Calculated properties

GaMn₃N (Pm3̄m) / DFT (PBE) / cell volume per atom: 10.7 Å3/atom [experiment: volume = 11.85 Å³/atom (diffraction)]
TiZrO₄ (Pmma), +1.5% uniaxial strain parallel to [010] / rigid-ion Morse (force field) / cell volume per atom: 13.1 Å3/atom
Ir₃Hf (Pm3̄m) / DFT (PBE) / cell volume per atom: 15.6 Å3/atom [experiment: volume = 15.23 Å³/atom (diffraction)]
Ge₅C (P2/m) / GFN1-xTB (tight binding) / cell volume per atom: 20.3 Å3/atom